Pt2Li (Fd-3m): calculated and measured properties

### Lattice constant a
| source | value | notes |
|---|---|---|
| PBEsol | 7.344 Å | calculated |
| PBE | 7.432 Å | calculated |
| r2SCAN | 7.38 Å | calculated |
| lab | 7.6 Å | diffraction |

### Volume
| source | value | notes |
|---|---|---|
| LDA | 16.16 Å³/atom | calculated |
| PET-OMAD-S (machine-learned potential) | 16.5 Å³/atom | calculated |
| r2SCAN | 16.74 Å³/atom | calculated |
| PBE | 17.11 Å³/atom | calculated |
| SevenNet-0 (machine-learned potential) | 17.24 Å³/atom | calculated |
| OFR2 | 16.55 Å³/atom | calculated |
| PBEsol | 16.52 Å³/atom | calculated |
| HSE03 | 16.74 Å³/atom | calculated |
| PET-OMat-S (machine-learned potential) | 17.12 Å³/atom | calculated |
| CHGNet 0.3.0 (machine-learned potential) | 17.23 Å³/atom | calculated |
| WC | 16.59 Å³/atom | calculated |
| HSE06 | 16.68 Å³/atom | calculated |
| r2SCAN+SOC | 16.7 Å³/atom | calculated |
| SCAN+rVV10 | 15.94 Å³/atom | calculated |
| lab | 18.29 Å³/atom | diffraction |